{"compound": "tetragonal OsO₂", "space_group": "I4/m", "system": "compare: structure", "measured": "OsO2 (P42/mnm): volume = 10.75 Å³/atom (diffraction), formation enthalpy = -295.8 kJ/mol (298.15 K, solid-electrolyte emf with DSC heat capacity)", "method": "LDA", "volume in the local-density approximation [Å3/atom]": 11.07, "formation energy in the local density approximation [eV atom⁻¹]": -1.145}
{"compound": "tetragonal LiLuO₂", "space_group": "I4₁/amd", "system": "compare: structure", "method": "LDA", "volume in the local-density approximation [Å3/atom]": 11.28, "formation energy in the local density approximation [eV atom⁻¹]": -3.238}
{"compound": "monoclinic Li₂HfO₃", "space_group": "C2/c", "system": "compare: structure", "measured": "formation enthalpy = -1774 kJ/mol (monoclinic, 298 K)", "method": "LDA", "volume in the local-density approximation [Å3/atom]": 9.47, "formation energy in the local density approximation [eV atom⁻¹]": -3.080}
{"compound": "triclinic CoTiO₂(OH)₃", "space_group": "P1", "system": "compare: mixture", "method": "LDA", "volume in the local-density approximation [Å3/atom]": 8.08, "formation energy in the local density approximation [eV atom⁻¹]": -1.899}
{"compound": "trigonal La₂CBr₂", "space_group": "P3̄m1", "system": "compare: mixture", "method": "LDA", "volume in the local-density approximation [Å3/atom]": 26.68, "formation energy in the local density approximation [eV atom⁻¹]": -1.127}
{"compound": "MnO2", "space_group": "Fd-3m", "system": "compare: structure", "measured": "MnO2 (P42/mnm): volume = 9.25 Å³/atom (diffraction); MnO2 (pyrolusite, P42/mnm): formation enthalpy = -520.3 kJ/mol, or -1.798 eV/atom (298 K)", "method": "LDA", "volume in the local-density approximation [Å3/atom]": 10.31, "formation energy in the local density approximation [eV atom⁻¹]": -1.792, "highest LDA on-site magnetic moment [μB]": 2.40}
{"compound": "tetragonal TiH₂", "system": "compare: elements", "measured": "volume = 7.25 Å³/atom (diffraction), formation enthalpy = -144.3 kJ/mol (298.15 K)", "method": "LDA", "volume in the local-density approximation [Å3/atom]": 6.79, "formation energy in the local density approximation [eV atom⁻¹]": -0.699}
{"compound": "hexagonal NaAlSnO₄", "space_group": "P6̄", "system": "compare: mixture", "method": "LDA", "volume in the local-density approximation [Å3/atom]": 10.27, "formation energy in the local density approximation [eV atom⁻¹]": -2.454}